Computed values

1. δ′-dititanium nitride: r2SCAN meta-GGA shear strain at maximum shear stress 30 %, (001)[100] ideal shear strength 29.7 GPa
2. YSn2 (Cmcm): r2SCAN meta-GGA enthalpy of formation -0.64 eV per atom; vs experiment: formation enthalpy = -195 kJ/mol (give or take 0.043, at room temperature, by calorimetry)
3. CsHgCl$_3$ (P3$_1$21): r2SCAN+rVV10 average volume per atom 30.8 Å³/atom; vs experiment: CsHgCl3 (P21/c): volume = 31.11 Å³/atom (diffraction)
4. PSI$_3$ (R3m): optB86b-vdW theoretical bandgap 1.26 eV
5. B2 YbMg, without spin polarization: DFT (PBE) crystal density 5.64 g/cm3, cohesion energy 1.69 eV per atom, DOS at the Fermi level 1.10 per eV per atom
6. Ca3PbH2 (Cmcm): DFT (PBE) theoretical direct gap E$_g$^dir 0.08 eV
7. MnSO4·H2O (C2/c): r2SCAN+U average volume per atom 10.7 Å³/atom; vs experiment: volume = 10.59 Å³/atom (diffraction)
8. thallium monotelluride (TlTe) (P6$_3$/mmc): r2SCAN+rVV10 net magnetic moment μ 0.00 μ_B/atom